First-principles data

PBEsol gives Sr2PbTiO6 in P4mm, #99 (+0.5% uniaxial strain along [100]) an electron effective mass of 0.30 m0.
LDA predicts that NaAg2NbS4 in I-42m, #121 has a crystallographic density Dx of 4.188 g/cm3, an avg. NN distance rNN of 2.375 Å, an a of 5.962 Å, a lattice parameter c of 10.26 Å and an average of the 4 shortest interatomic distances from the Nb site of 2.275 Å.
r2SCAN gives WMo2 in P-3m1, #164 (on the lattice of NbMo2) a computed Eg of 0.00 eV.
LDA gives Ni2NCl in P-4m2, #115 (remark: doubtful) a density of states within about 0.2 eV of the Fermi energy of 0.518 states/eV per atom.
LDA predicts that In2O in Pn-3m, #224 has an avg. NN distance rNN of 2.151 Å, an a of 4.969 Å and an average of the 2 shortest interatomic distances from the In site of 2.151 Å.
PBE0@PBE predicts that NbCl2Br2 in Cm, #8 (at 1.5 GPa) has a computed lowest direct bandgap of 2.478 eV.
MACE-MPA-0 (machine-learned potential) gives MgCd2MnS4 in Pm, #6 (remark: without LO-TO splitting) a highest optical phonon frequency at Γ of 297 cm⁻¹.
PBEsol predicts that Ga6PAs5 in P3m1, #156 (-2.4% biaxial strain in the (10-10) plane) has an electron effective mass of 0.15 m0.
PBE+D3(BJ) predicts that ordered W0.5Mo0.5S2 in P-6m2, #187 (+3% biaxial strain in the (0001) plane) has a strain energy of 26.14 meV/atom and a mean in-plane normal stress in the tension-positive convention of 7.887 GPa.
HSE06 predicts that a free-standing 2D crystal of TiPtS2Se2 has an electron affinity of 4.87 eV.
MACE-MPA-0 (machine-learned potential) predicts that alpha-LiH2N in I-4, #82 has an atomic volume of 8.4 Å³ per atom. Experiment gives it a volume of 8.13 Å³/atom (diffraction).
PBEsol gives C40 CrSi2 (-1.2% uniaxial strain along [0001]) a wavenumber of the lowest-lying optical phonon at the Brillouin zone centre (negative if imaginary) of 205.5 cm⁻¹.